hexagonal diamond silicon by GFN1-xTB (tight binding) -> mean atomic volume 22 Å3/atom [observed: Si (Fd-3m): volume 20.02 Å³/atom (298 K, diffraction)]
Al2PAs (space group Cm) by DFT-PBEsol -> mean atomic volume 22 Å3/atom